Calculated properties

triclinic F6MnOs in P-1, #2
functional: DFT-r2SCAN
average volume per atom: 13 Å³ per atom

orthorhombic FeH2MnO4 in Fdd2, #43
functional: DFT-r2SCAN
average volume per atom: 8 Å³ per atom

NiReF6 in Pn-3
functional: r2SCAN+U
average volume per atom: 13 Å³ per atom

cubic CuLaLi2 in F-43m, #216
functional: DFT-PBEsol
average volume per atom: 21 Å³ per atom

Ca2GeO4 in Cmce
functional: DFT-r2SCAN
average volume per atom: 12 Å³ per atom
experimental value: Ca2GeO4 (Pnma): volume 14.46 Å³/atom (295 K, diffraction)

hexagonal AgAsLi2 in P63/mmc, #194
functional: DFT-r2SCAN
average volume per atom: 17 Å³ per atom

monoclinic LiMn4O8 in Cm, #8
functional: r2SCAN+U+rVV10
average volume per atom: 10 Å³ per atom
experimental value: LiMn4O8 (P213): volume 10.42 Å³/atom (293 K, diffraction)

Zn2Ni3FeO8 in C2/m
functional: DFT-r2SCAN
average volume per atom: 10 Å³ per atom

orthorhombic Li14O14Pb3Rb2 in Immm, #71
functional: DFT-r2SCAN
average volume per atom: 11 Å³ per atom

Yb2Pt3 in Cmce
functional: DFT-r2SCAN
average volume per atom: 20 Å³ per atom

cubic Eu2HfO6Zr in Fm-3m, #225
functional: DFT-PBE
average volume per atom: 14 Å³ per atom

trigonal Mn2O3 in P-31c, #163
functional: r2SCAN+U
average volume per atom: 10 Å³ per atom
experimental value: Mn2O3 (Ia-3): volume 10.45 Å³/atom (diffraction)

orthorhombic Br6LuY in Amm2, #38
functional: r2SCAN+rVV10
average volume per atom: 28 Å³ per atom

cubic Na3Sb in Fm-3m
functional: DFT-r2SCAN
average volume per atom: 26 Å³ per atom
experimental value: Na3Sb (P63/mmc): volume 29.48 Å³/atom (diffraction)

CuBeS2 in P3m1
functional: r2SCAN+rVV10
average volume per atom: 16 Å³ per atom

rhombohedral IInLi2O6 in R3, #146
functional: DFT-PBE
average volume per atom: 11 Å³ per atom